Simulation summary

Crystal, Symmetry, System, Method, Remark, Result, observed
CoPt2Si6, Immm, -, optB86b-vdW, -, electronic density of states near the Fermi level (within about 0.2 eV) 0.180 states/eV per atom, -
hexagonal TaSiC₂, "P6₃mc, no. 186", -, PW91, -, electronic density of states near the Fermi level (within about 0.2 eV) 0.372 states/eV per atom, -
tetragonal Mn₃Co₃Pt₂, "P4mm, no. 99", -2% (001) biaxial strain, PBE, not the ground state; doubtful, electronic density of states near the Fermi level (within about 0.2 eV) 0.887 states/eV per atom; strain energy 7.357 meV per atom, -
orthorhombic MnFeNi₂, "Pmmm, no. 47", -, PBEsol, -, electronic density of states near the Fermi level (within about 0.2 eV) 0.958 states/eV per atom; mean carrier speed at the Fermi energy 2.917 10⁵ m/s; spin polarization near EF -37.92 %; largest atomic spin magnetic moment 3.125 μB, -
alpha-WP₂, -, +1.2% uniaxial deformation along [001], SCAN, -, electronic density of states near the Fermi level (within about 0.2 eV) 0.238 states/eV per atom, -
hexagonal WPb₂, "P6₂22, no. 180", "+2% (0001) biaxial strain, out-of-plane dimension fixed", PBEsol, -, electronic density of states near the Fermi level (within about 0.2 eV) 0.695 states/eV per atom; strain energy 11.13 meV per atom; average in-plane stress (σxx + σyy)/2 (tensile > 0) 3.790 GPa, -
cubic HfIn₃N₄, "Pm3̄m, no. 221", -, PBEsol, -, electronic density of states near the Fermi level (within about 0.2 eV) 0.266 states/eV per atom, -
hexagonal InPbAsI₂, "P6̄m2, no. 187", -, optB88-vdW, -, electronic density of states near the Fermi level (within about 0.2 eV) 0.133 states/eV per atom, -
orthorhombic FePdNi, "Imm2, no. 44", -3% uniaxial deformation along [010], PBEsol, -, electronic density of states near the Fermi level (within about 0.2 eV) 0.709 states/eV per atom; mean carrier speed at the Fermi energy 3.692 10⁵ m/s; spin polarization near EF -56.60 %; largest atomic spin magnetic moment 2.875 μB; strain energy 2.700 meV per atom; uniaxial stress σ (positive in tension) -2.014 GPa, -
rhombohedral In₄PAsSb₂, "R3m, no. 160", -0.5% (0001) biaxial strain, PBE, doubtful, electronic density of states near the Fermi level (within about 0.2 eV) 0.051 states/eV per atom, -
PtPdNi2Si4, Pm, -, LDA, -, electronic density of states near the Fermi level (within about 0.2 eV) 0.248 states/eV per atom, -
rhombohedral Li₂OsFeN₆, "R3̄, no. 148", external pressure of 8 GPa, LDA, -, electronic density of states near the Fermi level (within about 0.2 eV) 0.628 states/eV per atom; largest atomic spin magnetic moment 0.003 μB, -
cubic Co, "Fm3̄m, no. 225", -, RPBE, -, electronic density of states near the Fermi level (within about 0.2 eV) 1.209 states/eV per atom; mean carrier speed at the Fermi energy 3.655 10⁵ m/s; spin polarization near EF -74.64 %; Voigt–Reuss–Hill shear modulus 92.10 GPa; isotropic Young's modulus in the Voigt–Reuss–Hill (VRH) scheme 237.5 GPa; single-crystal elastic constant C11 260.4 GPa, "Young's modulus = 199.7 GPa (β (fcc), 298 K), C11 = 225 GPa (298 K); Co (P63/mmc): shear modulus = 77 GPa (polycrystal, 298 K)"
trigonal Ba₂TiVS₆, "P3̄m1, no. 164", +1.5% (112̄0) biaxial strain, PW91, doubtful, electronic density of states near the Fermi level (within about 0.2 eV) 0.318 states/eV per atom, -
orthorhombic Pt₃Hg₃Ga₂, "Pmm2, no. 25", -, PBE, -, electronic density of states near the Fermi level (within about 0.2 eV) 0.329 states/eV per atom, -
CoFe, Cmmm, -, PBEsol, -, electronic density of states near the Fermi level (within about 0.2 eV) 0.876 states/eV per atom; spin polarization near EF -64.01 %; largest atomic spin magnetic moment 2.619 μB, "Fe0.5Co0.5 (alloy): ordered moment = 2.9 μB (for Fe, neutron diffraction)"
VNiP, F-43m, +1.2% shear strain between [001] and [110], PBEsol, -, electronic density of states near the Fermi level (within about 0.2 eV) 0.876 states/eV per atom; mean carrier speed at the Fermi energy 1.806 10⁵ m/s; spin polarization near EF 57.96 %; largest atomic spin magnetic moment 1.309 μB; strain energy 0.249 meV per atom; shearing stress 0.533 GPa, -
tetragonal WO₂, "P4₂/mnm, no. 136", at the lattice parameters of SnO₂, PBE, -, electronic density of states near the Fermi level (within about 0.2 eV) 0.873 states/eV per atom; Voigt–Reuss–Hill shear modulus 62.41 GPa; isotropic Young's modulus in the Voigt–Reuss–Hill (VRH) scheme 166.5 GPa; single-crystal elastic constant C11 236.7 GPa; single-crystal elastic constant C12 160.0 GPa; single-crystal elastic constant C13 153.4 GPa, -
trigonal Sb₃GaAs₄, "P3m1, no. 156", external pressure of 1 GPa, PBEsol, -, electronic density of states near the Fermi level (within about 0.2 eV) 0.329 states/eV per atom, -
orthorhombic CaHgH₃F, "Amm2, no. 38", -, PBE+D3, -, electronic density of states near the Fermi level (within about 0.2 eV) 0.148 states/eV per atom, -
rhombohedral GeSb₂SeTe₃, "R3m, no. 160", -1.6% (0001) biaxial strain, PBE, doubtful, electronic density of states near the Fermi level (within about 0.2 eV) 0.251 states/eV per atom, -
tetragonal Li₂Mg₃As₂Te, "P4/mmm, no. 123", at the lattice parameters of Li₂Mg₃As₂Se, r²SCAN+D3(BJ), -, electronic density of states near the Fermi level (within about 0.2 eV) 0.244 states/eV per atom, -
monoclinic Hf₂TiGeSi₄, "Pm, no. 6", -, PBE, -, electronic density of states near the Fermi level (within about 0.2 eV) 0.449 states/eV per atom, -
tetragonal LiCdH₂, "P4/mmm, no. 123", external pressure of 5 GPa, r²SCAN+D3(BJ), -, electronic density of states near the Fermi level (within about 0.2 eV) 0.152 states/eV per atom; mean carrier speed at the Fermi energy 9.674 10⁵ m/s, -
hexagonal Ti₂Sn, "P6₃/mmc, no. 194", external pressure of 5 GPa, PBEsol, doubtful, electronic density of states near the Fermi level (within about 0.2 eV) 0.511 states/eV per atom, -
cubic BaSrFeBiO₆, "F4̄3m, no. 216", +1% uniaxial deformation along [110], vdW-DF-cx, not the ground state; doubtful, electronic density of states near the Fermi level (within about 0.2 eV) 0.125 states/eV per atom; spin polarization near EF -75.73 %, -
trigonal Ge₇C, "P3m1, no. 156", "+1.6% (0001) biaxial strain, out-of-plane dimension fixed", PBE, "doubtful: the k-mesh, or the interpolation on it, may be too coarse", electronic density of states near the Fermi level (within about 0.2 eV) 0.090 states/eV per atom, -
FeSe, Fm-3m, at 3 GPa, PBE, -, electronic density of states near the Fermi level (within about 0.2 eV) 1.724 states/eV per atom; mean carrier speed at the Fermi energy 2.668 10⁵ m/s; spin polarization near EF -71.90 %; largest atomic spin magnetic moment 2.622 μB, -
hexagonal Ta₂Sn, "P6₃/mmc, no. 194", -, SCAN, -, electronic density of states near the Fermi level (within about 0.2 eV) 0.727 states/eV per atom, -
Heusler Ni₂ZnGe, -, external pressure of 6 GPa, PBEsol, -, electronic density of states near the Fermi level (within about 0.2 eV) 0.445 states/eV per atom; mean carrier speed at the Fermi energy 6.731 10⁵ m/s, -
cubic CuLi₂Sb, "Fm3̄m, no. 225", -, r2SCAN, -, electronic density of states near the Fermi level (within about 0.2 eV) 0.303 states/eV per atom; mean carrier speed at the Fermi energy 6.185 10⁵ m/s, -
orthorhombic Pt₂InAs, "Pmn2₁, no. 31", -, PBEsol, -, electronic density of states near the Fermi level (within about 0.2 eV) 0.286 states/eV per atom, -